Calculated properties

Task: estimate the r2SCAN meta-GGA result for LiBa4Bi3O12 (Im-3m) (+1% uniaxial strain along [111]).
Answer: strain energy per atom 0.592 meV/atom and uniaxial normal stress (compression negative) 1.454 GPa

Task: estimate the GGA-PBEsol result for Y2CoReCSi2 (Cm, No. 8).
Answer: N(E) within ~0.2 eV of EF 0.423 states/eV per atom

Q: What does MACE-MPA-0 (machine-learned potential) give for ZrGa2-type TiAl2 (+2.25% shear strain between [001] and [010])?
A: The strain energy per atom is 2.475 meV/atom and the shear stress component is 2.237 GPa.

Task: estimate the rev-vdW-DF2 result for TiPtS3Se (Pm, No. 6) (remark: without LO-TO splitting).
Answer: top zone-centre optical mode 420 cm-1

Q: What does PET-OMat-S+D3(BJ) (machine-learned potential) give for Bi5SbS4Te5 (P3m1) (remark: without LO-TO splitting)?
A: The top zone-centre optical mode is 222 cm-1.

Q: What does AM05 give for the Mg-Ni-Cd compound Mg2NiCd (Fm-3m, No. 225)?
A: The N(E) within ~0.2 eV of EF is 0.399 states/eV per atom and the average band velocity magnitude at EF is 8.470 10⁵ m/s.

Task: estimate the r2SCAN meta-GGA result for MgAlInS2Te2 (C2).
Answer: average volume per atom 29.2 Å³/atom

Task: estimate the GGA-PBEsol result for CaY3Al8 (R3m) (-1% biaxial strain in the (0001) plane).
Answer: calculated bandgap energy 0.00 eV

Q: What does HSE06 hybrid DFT give for B-ditantalum pentoxide (-4.5% uniaxial strain along [100], other dimensions held)?
A: The average nearest-neighbour interatomic distance is 1.876 Å, the min. Ta–1NN distance is 1.826 Å and the first-shell Ta bond distance (max.) is 2.175 Å.

Q: What does SevenNet-0 (machine-learned potential) give for B7NP6 (I-4m2, No. 119) (+3% biaxial strain in the (001) plane)?
A: The average volume per atom is 11.1 Å³/atom.

Q: What does PET-MAD-S 1.6 (machine-learned potential) give for Al4BAs4Sb (R3m, No. 160)?
A: The B0 is 70 GPa.

Q: What does SevenNet-0 (machine-learned potential) give for BaIr2Ga5 (Immm) (on the lattice of BaNi2Ga5)?
A: The B0 is 76 GPa.

Q: What does HSE06 hybrid DFT give for ZrCrSb (zirconium chromium antimonide) (Pnma, No. 62) (-0.8% uniaxial strain along [010])?
A: The total magnetic moment per atom is 0.00 μB/atom.

Task: estimate the GGA-PBEsol result for the Fe-Pd-Ni compound Fe2Pd3Ni3 (Pm, No. 6).
Answer: a-axis length 4.426 Å, length of lattice vector b 2.636 Å, cell parameter along the c axis 8.642 Å, mass density 10.22 g/cm3, average nearest-neighbour interatomic distance 2.511 Å and lattice angle β of the conventional cell 102.0 deg

Task: estimate the r2SCAN meta-GGA result for Ti3Se4 (titanium selenide) (C2/m, No. 12) (+1.2% shear strain between [010] and [001]).
Answer: calculated bandgap energy 0.00 eV
In the lab, unstrained Ti3Se4 (C2/m) shows a band gap of 0 eV (metallic, no gap).

Q: What does HSE06 hybrid DFT give for PbHg3SeTe3 (Pmm2) (on the lattice of PbCd3SeTe3)?
A: The average nearest-neighbour interatomic distance is 2.805 Å and the average Hg-site bond length (4 nearest neighbors) is 2.827 Å.